First-principles data

When TaNb2C2 [R-3m] is calculated with the RPA on formation and cohesion (on r²SCAN's orbitals), the formation energy in the random phase approximation is -0.67 eV per atom and the RPA cohesive energy is 7.91 eV per atom.

When hexagonal Sc10Ge3Sb3 [P-62m] is calculated with the RPA on formation and cohesion (on r²SCAN's orbitals), the formation energy in the random phase approximation is -0.89 eV per atom and the RPA cohesive energy is 4.59 eV per atom.

When orthorhombic Nb4GaC2 [Cmcm] is calculated with the RPA on formation and cohesion (on r²SCAN's orbitals), the formation energy in the random phase approximation is -0.60 eV per atom and the RPA cohesive energy is 7.00 eV per atom.

As measured, TiSi2 (Fddd) has a formation enthalpy of -171 kJ/mol, or -0.591 eV/atom (solute-solvent drop calorimetry). We ran the RPA on formation and cohesion (on r²SCAN's orbitals) on C54 titanium disilicide [Fddd] (remark: from hcp Ti) and found that its formation energy in the random phase approximation is -0.46 eV per atom.

We ran the RPA on formation and cohesion (on r²SCAN's orbitals) on HfNb2C2 [R-3m] and found that its formation energy in the random phase approximation is -0.76 eV per atom and its RPA cohesive energy is 7.66 eV per atom.

When rhombohedral TiCrC2 [R-3m] is calculated with the RPA on formation and cohesion (on r²SCAN's orbitals) (remark: from hcp Ti), the formation energy in the random phase approximation is -0.41 eV per atom.

We ran the RPA on formation and cohesion (on r²SCAN's orbitals) on orthorhombic Rh5Ge3 [Pbam] and found that its formation energy in the random phase approximation is -0.46 eV per atom and its RPA cohesive energy is 5.45 eV per atom.

When orthorhombic scandium monogermanide [Cmcm] is calculated with the RPA on formation and cohesion (on r²SCAN's orbitals), the formation energy in the random phase approximation is -0.83 eV per atom and the RPA cohesive energy is 4.73 eV per atom.

When koutekite (Cu5As2) is calculated with the RPA on formation and cohesion (on r²SCAN's orbitals) (remark: from grey As), the formation energy in the random phase approximation is 0.00 eV per atom.

When hexagonal LaPd6Sn4 [P-6m2] is calculated with the RPA on formation and cohesion (on r²SCAN's orbitals) (remark: from white Sn), the formation energy in the random phase approximation is -0.74 eV per atom.

When LaSi2 (I41/amd) is measured, the formation enthalpy is -183 kJ/mol (298 K). When α-ThSi2-type LaSi2 [I41/amd] is calculated with the RPA on formation and cohesion (on r²SCAN's orbitals), the formation energy in the random phase approximation is -0.61 eV per atom.

When orthorhombic Co3Be2B [Cmmm] is calculated with the RPA on formation and cohesion (on r²SCAN's orbitals) (remark: from ferromagnetic hcp Co), the formation energy in the random phase approximation is -0.25 eV per atom.